{"compound": "BaAc4NiS4", "space_group": "Cmcm", "system": "(010) surface, no spin", "method": "PBEsol", "work function [eV]": 1.5}
{"compound": "RbBiS2", "space_group": "R-3m", "experimental value": "band gap 1.36 eV (300 K, thermal gap)", "method": "G0W0 with spin-orbit coupling", "calculated band gap [eV]": 1.7}